Calculated properties

| formula | space group | case | theory | remark | magnetic moment [μB per atom] | measured |
|---|---|---|---|---|---|---|
| tetragonal USn | #123 | - | LDA | - | 0.98 | - |
| ZrNbV2N4 | P4/mmm | - | HLE17 | - | 0.62 | - |
| Ta3MnFe2 | P4/mmm | - | TM | doubtful | 0.30 | - |
| CoRh4 | I4/m | - | PBEsol+SOC | - | 0.42 | - |
| tetragonal U2RuGa8 | #123 | - | mBEEF | not the ground state; doubtful | 0.40 | - |
| tetragonal MnCu4S5 | #82 | (001) in-plane biaxial strain of -2% | r²SCAN | doubtful: the smearing may have much effect on the result | 0.12 | - |
| monoclinic ordered Hf0.5Ti0.5MoO4 | #10 | - | SCAN | - | 0.33 | - |
| shandite Co3Sn2S2 | - | (10-10) in-plane biaxial strain of -1.5% | PBEsol | doubtful: the smearing may have much effect on the result | 0.13 | unstrained Co3Sn2S2 (R-3m): saturation moment per atom 0.1412 μB (single crystal, 50 K, saturation magnetisation from M-H loop) |
| monoclinic ferrous pyrophosphate | #12 | - | PBEsol+U+SOC | - | 0.73 | - |
| orthorhombic CrNiSi | #62 | ferromagnetic alignment | PBEsol | - | 0.62 | - |
| rhombohedral VSb3Se8 | #166 | - | r2SCAN+rVV10 | - | 0.16 | - |
| cubic Ba2CoPO6 | #225 | - | r²SCAN | - | 0.40 | - |